Computed values

## Li3TaO4 in #12, (001) plane strained biaxially by -1%
PET-MAD-S 1.6 (machine-learned potential) results
cell volume per atom: 9.2 Å³ per atom
experiment: unstrained Li3TaO4 (C2/c): volume 9.43 Å³/atom (293 K, diffraction)

## Ca3MgAsSe2Cl in #71
PBE0 results
polycrystalline transverse sound velocity: 3.001 km/s
ΘD (elastic): 339.3 K

## CuNb2Sb3 in #115, +0.75% [001] uniaxial strain
r2SCAN+SOC results
calculated E_gap: 0.00 eV

## TiNbMoCu in F-43m, +1% biaxial strain in the (001) plane
HSEsol results
remark: without LO-TO splitting
ω_max(Γ): 245 cm^-1

## chalcopyrite AgAlSe2 in I-42d, at 1.5 GPa
r²SCAN results
calculated E_gap: 1.86 eV
experiment: AgAlSe2 (chalcopyrite, I-42d) at ambient pressure: band gap 2.55 eV

## hexagonal diamond Si in #194, (11-20) plane strained biaxially by -2%
PET-OMAD-S (machine-learned potential) results
remark: without LO-TO splitting
ω_max(Γ): 511 cm^-1
experiment: unstrained Si (4-layer polytype, P63/mmc): highest zone-centre phonon 516 cm⁻¹ (powder, Raman at room temperature)

## Zr4LiZn3 in P4/mmm
PET-OMat-S (machine-learned potential) results
elastic modulus C44: 57.25 GPa
Poisson's ratio (Hill): 0.329
aggregate compressional wave velocity VP: 4.511 km/s
polycrystalline transverse sound velocity: 2.278 km/s
ΘD (elastic): 286.7 K

## In5NAs4 in #160
PBEsol results
formation energy per atom: -0.01 eV atom⁻¹

## WV4C5 in P-6m2, on the lattice of WMo4C5
optB86b-vdW results
net magnetic moment μ: 0.25 μ_B/atom

## Au2AsPO8 in #5
r²SCAN results
cell volume per atom: 14.7 Å³ per atom

## CaMgAgY in #216
PBEsol results
average DOS within approximately ±0.2 eV of the Fermi level: 0.740 states/eV per atom
mean Fermi velocity ⟨vF⟩: 3.987 10⁵ m/s
GH: 20.60 GPa
Hill-averaged Young's modulus: 53.60 GPa
elastic modulus C11: 61.22 GPa
elastic modulus C12: 36.63 GPa

## SrGeP2O8 in C2/m
PBEsol results
lowest zone-center optical phonon frequency (negative if imaginary): 39.30 cm^-1
average high-frequency dielectric constant: 3.015
long-wavelength index of refraction (isotropic average): 1.736

## Cu2Al3 in #164
PET-OMat-S (machine-learned potential) results
cell volume per atom: 14.9 Å³ per atom

## Cd2ZnS2Se in #44
HSE06 results
calculated E_gap: 2.16 eV

## NaIBr2 in #194
PBEsol results
formation energy per atom: -0.98 eV atom⁻¹

## Ti6ZnSi in #200
BEEF-vdW results
cell volume per atom: 15.9 Å³ per atom